First-principles data

- Ag2Sc2NpS6 (space group C2/m): DFT (r2SCAN) mean Bader charge (Ag) 0.48 e, mean Bader charge (Sc) 1.88 e, mean Bader charge (Np) 2.00 e, mean Bader charge (S) -1.12 e
- tantalum oxyphosphate (TaO(PO4)) (space group Pnma): hybrid DFT (HSE06) calculated band gap 4.60 eV
- La6SiP2Te3 (space group C2/m): r2SCAN+rVV10 mean Bader basin volume (La) 23.7 Å³, mean Bader basin volume (Si) 36.3 Å³, mean Bader basin volume (P) 33.8 Å³, mean Bader basin volume (Te) 42.3 Å³
- Ca2VO4Br (space group Pbcm): hybrid DFT (HSE06) calculated least direct gap 4.17 eV, calculated band gap with spin-orbit coupling 4.12 eV
- Na2Ag2CdBr6 (space group C2/m): r2SCAN+rVV10 shifted to the HSE06 gap refractive index at 589 nm (at 24° from a) 2.00, refractive index at 589 nm (at 44° from c) 2.03, refractive index at 589 nm (along b) 2.03
- FeCu5 (space group C2/m): DFT (r2SCAN) elastic constant (C46) 11.5 GPa
- Fe2CrGe (space group F-43m): DFT (r2SCAN) mean Bader charge (Fe) 0.03 e, mean Bader charge (Cr) 0.57 e, mean Bader charge (Ge) -0.62 e
- YRhGe (space group Cmcm): DFT (r2SCAN) energy of formation -1.02 eV per atom
- Sc6In2ON (space group Fm-3m): DFT (r2SCAN) nearest neighbours (Sc–N) 2.20 Å, nearest neighbours (Sc–O) 2.25 Å, nearest neighbours (Sc–In) 3.14 Å
- C8H14CdO12 (space group P-1): r2SCAN+rVV10 distance to the next valence band 0.07 eV
- dicalcium nitride (Ca2N) (space group Fd-3m): DFT (r2SCAN) volume 23.0 Å³ per atom [measured: Ca2N (R-3m): volume 24.02 Å³/atom (298 K, diffraction)]
- NbNiPd (space group Pmmn): DFT (r2SCAN) resistivity times mean free path along worst axis 22.5 ×10⁻¹⁶ Ω m²